Calculated properties

cubic barium difluoride (at 12 GPa) was studied in GW (G0W0@LDA), where its calculated lowest direct band-gap energy E<sub>dir</sub> equals 10.76 eV. Experimentally, BaF2 (Fm-3m) at ambient pressure has a smallest direct gap of 11.0 eV (far-UV reflectance).
Within GW (G0W0@PBE), wurtzite aluminium nitride (No. 186) (at 20 GPa) is found to have a calculated lowest direct band-gap energy E<sub>dir</sub> of 6.625 eV. In experiments on AlN (P63mc) at ambient pressure, the band gap is 6.0 eV (direct).
wurtzite cadmium(II) telluride (No. 186) was studied in DFT-PBEsol, where its calculated lowest direct band-gap energy E<sub>dir</sub> equals 0.684 eV. In the lab, CdTe (wurtzite, P63mc) shows a band gap of 1.53 eV (nanostructure, micro-photoluminescence).
Within PBE0@PBE, defect chalcopyrite cadmium selenogallate (lattice parameters set to CdAl<sub>2</sub>Se<sub>4</sub> values) is found to have a calculated lowest direct band-gap energy E<sub>dir</sub> of 2.973 eV. Measurements on unstrained CdGa2Se4 (I-4) find a smallest direct gap of 2.5 eV (photoconductivity).
rutile-type silicon(IV) oxide was studied in DFT-PBE, where its calculated lowest direct band-gap energy E<sub>dir</sub> equals 5.508 eV. As measured, it has an optical gap of 8.75 eV (single crystal, 290 K, optical absorption threshold).
Within DFT-PBEsol, hexagonal Na3Sb (P63/mmc) (+1% biaxial strain in the (0001) plane) is found to have a calculated lowest direct band-gap energy E<sub>dir</sub> of 0.411 eV. Experimentally, unstrained Na3Sb (α, P63/mmc) has a band gap of 1.1 eV.
Within vdW-DF-cx, BN (boron nitride) (No. 42) (+1% (010) biaxial strain) is found to have a calculated lowest direct band-gap energy E<sub>dir</sub> of 4.330 eV. Experimentally, BN (hexagonal (h-BN), P63/mmc) has a smallest direct gap of 6.45 eV (film, doped, 300 K, photocurrent excitation spectroscopy).
Within DFT-PBE, sphalerite-type cadmium(II) selenide (+1.6% (001) biaxial strain) is found to have a calculated lowest direct band-gap energy E<sub>dir</sub> of 0.500 eV. When unstrained CdSe (zincblende, F-43m) is measured, the band gap is 1.68 eV (300 K, direct).
Within DFT-r2SCAN, Cs<sub>2</sub>AgBiBr<sub>6</sub> (caesium silver bismuth bromide) (No. 225) (at 3 GPa) is found to have a calculated lowest direct band-gap energy E<sub>dir</sub> of 2.689 eV. Experimentally, Cs2AgBiBr6 (Fm-3m) has a smallest direct gap of 2.5 eV (film, optical absorption).
wurtzite gallium mononitride (No. 186) (-1% [0001] uniaxial strain) was studied in r2SCANh, where its calculated lowest direct band-gap energy E<sub>dir</sub> equals 3.131 eV. Measurements on unstrained GaN (2H, P63mc) find a band gap of 3.39 eV (300 K).
Within rSCAN, NaCl-type rubidium bromide (at 3 GPa) is found to have a calculated lowest direct band-gap energy E<sub>dir</sub> of 5.245 eV. When RbBr (rocksalt, Fm-3m) at ambient pressure is measured, the band gap is 7.4 eV.
rock-salt RbCl (Fm-3m) was studied in HSE06@PBE, where its calculated lowest direct band-gap energy E<sub>dir</sub> equals 6.337 eV. As measured, it has a band gap of 8.2 eV (rocksalt, 80 K, direct, Γ15(3/2)-Γ1 interband threshold, optical absorption).